6H-perovskite Ba3DyRu2O9: theory against experiment

Volume
- calculated, r2SCAN meta-GGA: 14.59 Å³/atom
- experiment: 14.48 Å³/atom (diffraction)